Compound & Symmetry & System & Theory & Volume [Å³ per atom] & measured \\
\hline
NiO & R-3m & - & HSE06 & 9.1 & NiO (Fm-3m): volume 9.12 Å³/atom (diffraction) \\
Mo2SSe2Te & R3m & (0001) biaxial strain, ε = +2.4% & r2SCAN+D3(BJ)-ATM & 21.8 & - \\
VTiRh6 & P4/mmm & - & optB86b-vdW & 13.7 & - \\
HfMoGe & Pnma & (010) biaxial strain, ε = +0.5% & r²SCAN & 17.1 & - \\